Computed values

r2SCAN predicts that Al₂GaBP₄ (space group R3m, no. 160) ((0001) biaxial strain, ε = -1.2%) has a static permittivity of 10.2.
r2SCAN predicts that ZnBeS₂ (space group P4̄m2, no. 115) (+3% uniaxial strain parallel to [001]) has an energy relative to the unstrained cell of 4.002 meV/atom and a uniaxial stress, positive in tension of 2.782 GPa.
PBEsol predicts that VTiHfN₃ (space group P3m1, no. 156) has an elastic constant C33 of 482.8 GPa, an elastic constant C44 of 218.1 GPa, a Poisson's ratio (Hill average) of 0.249, a longitudinal speed of sound in a polycrystal of 7.638 km/s, a transverse speed of sound in a polycrystal of 4.415 km/s and an elastic Debye temperature of 683.3 K.
HSE06+BSE gives GaSbO₄ (gallium antimonate) (space group C2/m, no. 12) a refractive index at 589 nm with excitons of 1.975.
GW (G0W0 from r²SCAN) predicts that AuCa₂As (space group R3m, no. 160) has a calculated smallest direct gap of 1.063 eV.
PET-OMat-S (machine-learned potential) predicts that MoV₂Ti (space group Fm3̄m, no. 225) has a longitudinal speed of sound in a polycrystal of 5.135 km/s, a transverse speed of sound in a polycrystal of 1.445 km/s and an elastic Debye temperature of 200.1 K.
r2SCAN predicts that LiEu₄Ba (space group P4/mmm, no. 123) has a transverse speed of sound in a polycrystal of 1.255 km/s and an elastic Debye temperature of 118.3 K.
DD-RSH-CAM predicts that pyrochlore-type scandium pyrosilicate ((111) biaxial strain, ε = -3%) has a calculated smallest direct gap of 7.696 eV.
PET-OMat-S (machine-learned potential) predicts that CuPt₆Sb (space group Fm3̄m, no. 225) (remark: without LO-TO splitting) has a top optical phonon of 184 cm-1.
PET-OMAD-S (machine-learned potential) predicts that WTaN₂ (space group Cmc2₁, no. 36) has a bulk modulus of 347 GPa.
PBEsol gives AgV (space group Pmma, no. 51) a density of 8.925 g/cm³, a mean distance to the nearest neighbour of 2.617 Å, a lattice constant a of 4.451 Å, a lattice constant b of 2.617 Å, a lattice constant c of 5.075 Å and a mean distance from the Ag site to its 12 nearest neighbours of 2.771 Å.
r²SCAN-L predicts that Cu₃Si (tricopper silicide) (space group P6₃/mmc, no. 194) has a volume of 11.9 Å³/atom.
r²SCAN+D3(BJ)-ATM gives Rh₂MgCaN₂ (space group P4/mmm, no. 123) a volume of 14.2 Å³/atom.
r2SCAN predicts that InN (indium mononitride) (space group F4̄3m, no. 216) has a volume of 15.7 Å³/atom. Experimentally, InN (P63mc) has a volume of 15.39 Å³/atom (diffraction).
r²SCAN+SOC gives SiC₂P₄ (space group Pn3̄m, no. 224) a volume of 49.7 Å³/atom.
PBEsol gives IrNbTi₂ (space group Ama2, no. 40) a bulk modulus of 202 GPa.
RPA@r²SCAN gives Cs2KCoH6 (space group Fm-3m) an energy of formation of -0.22 eV/atom.
PBEsol gives GaNiTi (space group P6̄2m, no. 189) a volume of 13.4 Å³/atom. Measurements on it find a volume of 14.08 Å³/atom (diffraction).
optB88-vdW predicts that KNbO3 (space group Amm2) (+1.6% biaxial strain in the (010) plane, other dimensions held) has an energy relative to the unstrained cell of 6.955 meV/atom and a mean in-plane stress, positive in tension of 5.006 GPa.
PBEsol gives ZnCdMgS₃ (space group P6₃mc, no. 186) a long-wavelength refractive index (mean over directions) of 2.329.
PBEsol gives Mg₂Cd₃STe₄ (space group R3m, no. 160) a calculated band gap of 0.44 eV.
DD-PBE0+SOC predicts that CdBeSi₂P₄ (space group I4̄, no. 82) (using the BeZnSi₂P₄ cell parameters) has a calculated smallest direct gap of 1.853 eV.
PBEsol gives LuAlO₃ (lutetium orthoaluminate) (space group R3̄c, no. 167) (remark: without LO-TO splitting) a top optical phonon of 760 cm-1.
SevenNet-0 (machine-learned potential) gives MnCo₄Fe (space group P6/mmm, no. 191) (+2.4% uniaxial strain parallel to [0001]) a volume of 11.2 Å³/atom.
PET-OMat-S (machine-learned potential) gives Zn₃CuSc₂ (space group R3̄m, no. 166) (remark: without LO-TO splitting) a top optical phonon of 255 cm-1.
r2SCAN predicts that BeZnTe2 (space group P-4m2) (-1.6% uniaxial strain along [110]) has an energy relative to the unstrained cell of 1.190 meV/atom and a uniaxial stress, positive in tension of -0.905 GPa.
PBEsol predicts that FeCoO₃ (space group R3c, no. 161) (using the TiFeO₃ cell parameters) has a mean distance to the nearest neighbour of 1.966 Å and a mean distance from the Co site to its 6 nearest neighbours of 1.986 Å.
HSE06 gives HfScBa₂O₆ (space group Fm3̄m, no. 225) (remark: doubtful: it includes the strain energy of another functional's geometry) an energy of formation of -3.10 eV/atom.
evGW@r²SCAN predicts that PdRb₂ClF₂Br (space group Amm2, no. 38) has a calculated band gap of 5.68 eV.
PBEsol gives MgSb₂ (space group I4₁22, no. 98) a volume of 30.1 Å³/atom.
LDA gives Al₃Cu₂Ba (space group P6/mmm, no. 191) a volume of 18.1 Å³/atom.
LDA predicts that ZnCd₂MgS₄ (space group P4̄2m, no. 111) has an energy of formation of -0.94 eV/atom.